First-principles data

Formula, Space group, System, Method, Remark, Result, experimental value
CsRb₂Mg₃H₉, "R3m, no. 160", -, r²SCAN, -, volume 15.7 Å³/atom, -
TaNb₃AsBi₃, "Pmm2, no. 25", uniaxial [010] strain of +2.4%, MACE-MPA-0 (machine-learned potential), without LO-TO splitting, highest zone-center phonon 199 cm-1, -
Al₂B₂P₃Sb, "R3m, no. 160", -, HSE06, -, calculated smallest direct gap 1.439 eV; hole mass (harmonic mean over directions) 0.300 m_e, -
SrMgCo₂Si₂, "P-3m1, no. 164", -, PBEsol, -, magnetic moment 0.03 μB/atom, -
Cu₅Ge, "R32, no. 155", ε_biax = +0.8% in the (0001) plane, r²SCAN, -, lattice constant a 4.491 Å; lattice constant c 12.50 Å; density 8.909 g/cm³; mean distance to the nearest neighbour 2.561 Å; shortest distance from Ge to its first shell of neighbours 2.566 Å; longest distance from Ge to its first shell of neighbours 2.593 Å, -
Pd₄Ag₃, "I4/mmm, no. 139", -, HISS, -, volume 16.0 Å³/atom, -
3C-silicon carbide, -, ε_biax = +4.5% in the (111) plane, LAK, -, volume 11.3 Å³/atom, unstrained SiC (F-43m): volume = 10.35 Å³/atom (diffraction)
Fe2CoPt6Ni3, C2/m, -, SevenNet-0 (machine-learned potential), -, transverse speed of sound in a polycrystal 2.068 km/s; elastic Debye temperature 290.6 K, -
K₂PBr₅, "C2, no. 5", -, PBEsol, -, formation energy -1.13 eV/atom, -
AuCrO₂, "R-3m, no. 166", fixed AuNiO₂ cell, r²SCAN, -, calculated band gap 1.16 eV, -
MgLa2Y, P4mm, +1.6% biaxial strain in the (001) plane, LDA, -, volume 29.6 Å³/atom, -
TiCo₂Ni, "P4/mmm, no. 123", -, AM05, -, lowest optical phonon at the zone centre (negative if imaginary) 199.4 cm⁻¹, -